Simulation summary

crystal & space group & system & experiment & method & remark & result \\
\hline
Ta$_5$Hf$_4$Ni & P4/mmm & - & - & HSE06 & - & V/N 19.1 Å3/atom \\
Fe$_5$Pt$_2$ & C2/m & - & - & r2SCAN & - & electronic density of states near the Fermi level (within about 0.2 eV) 0.580 states/eV per atom; spin polarisation near the Fermi level -54.48 %; maximum local spin moment 2.998 μ_B \\
CsGeN & P4/nmm & - & - & LDA & - & V/N 29.1 Å3/atom \\
MgSiO3 & Pbca & - & electronic permittivity = 2.66 (along c, 60 K, polarised infrared reflectance), refractive index = 1.659 (enstatite, at 589 nm, mean index) & PBEsol & - & lowest zone-centre optic mode frequency (negative when imaginary) 81.11 cm-1; average high-frequency dielectric constant 2.922; long-wavelength refractive index n$_∞$ averaged over polarisation directions 1.710 \\
SrGeCl$_6$ & Fm-3m & - & - & HSE06+BSE & - & lowest direct exciton binding energy 1.721 eV; spectral position of the lowest-energy bright exciton 2.056 eV \\
TiRh$_4$Al$_5$ & P4/mmm & - & - & PET-OMAD-S (machine-learned potential) & - & ΔE$_f$ -0.94 eV atom⁻¹ \\
Lu$_2$FeIn & P4/mmm & lattice fixed to that of Sc$_2$FeIn & - & HSE06 & - & electronic density of states near the Fermi level (within about 0.2 eV) 0.211 states/eV per atom; Fermi velocity averaged over the Fermi surface 8.750 10⁵ m/s \\
InGaAsSb & P4/mmm & under an applied pressure of 1 GPa & - & optB88-vdW & - & electronic density of states near the Fermi level (within about 0.2 eV) 0.613 states/eV per atom; Fermi velocity averaged over the Fermi surface 7.716 10⁵ m/s \\
Ru2NiSnSi2 & P4/mmm & on the lattice of Ru2NiGeSi2 & - & r2SCAN & - & electronic density of states near the Fermi level (within about 0.2 eV) 0.341 states/eV per atom; ν$_{VRH}$ 0.363; aggregate compressional wave velocity V$_P$ 6.655 km s⁻¹; v$_t$ (polycrystal) 3.090 km s⁻¹; Debye temperature Θ$_D$ from the average sound velocity 448.3 K \\
BaHfSb$_2$O$_8$ & P-3m1 & - & - & MACE-MPA-0+D3(BJ) (machine-learned potential) & - & G$_{VRH}$ 17.51 GPa; Young's modulus (Voigt–Reuss–Hill average) 48.19 GPa; elastic tensor component C$_{11}$ 116.9 GPa; elastic tensor component C$_{12}$ 81.26 GPa; elastic tensor component C$_{13}$ 31.12 GPa; elastic tensor component C$_{33}$ 88.09 GPa \\
antifluorite Mg2Ge & Fm-3m & -1% uniaxial strain along [001] & - & SevenNet-0 (machine-learned potential) & - & V/N 21.9 Å3/atom \\
ordered Au$_2$Al$_{0.5}$Ga$_{0.5}$ & Pmc2$_1$ & - & - & r2SCAN+SOC & doubtful: it includes the strain energy of another functional's geometry & ΔE$_f$ -0.22 eV atom⁻¹ \\
Y4Hf3Zr3O18 & Cm & at 7.5 GPa & - & PBEsol & doubtful & effective mass of electrons 0.86 mₑ \\
Pt$_4$Zn$_3$Al & I4/mmm & - & - & r2SCAN & - & electronic density of states near the Fermi level (within about 0.2 eV) 0.202 states/eV per atom; G$_{VRH}$ 79.75 GPa; Young's modulus (Voigt–Reuss–Hill average) 211.2 GPa; elastic tensor component C$_{11}$ 292.7 GPa; elastic tensor component C$_{12}$ 163.8 GPa; elastic tensor component C$_{13}$ 156.1 GPa \\
Rb$_2$SCl$_4$Br$_2$ & I4/mmm & - & - & r2SCAN & - & bulk modulus K 15 GPa \\
Sc$_2$Ru$_4$GaIn & P4/mmm & - & - & PET-MAD-S 1.6 (machine-learned potential) & - & elastic tensor component C$_{44}$ 68.95 GPa; ν$_{VRH}$ 0.323; aggregate compressional wave velocity V$_P$ 5.240 km s⁻¹; v$_t$ (polycrystal) 2.678 km s⁻¹; Debye temperature Θ$_D$ from the average sound velocity 357.7 K \\